DFT results

HSE06 hybrid DFT gives GaTaO4 (gallium tantalate) [Cmmm] a calculated smallest direct gap of 3.643 eV.
DFT-LDA gives chalcopyrite zinc germanium arsenide a volume of 22 Å³ per atom. In experiments on ZnGeAs2 (I-42d), the volume is 22.40 Å³/atom (diffraction).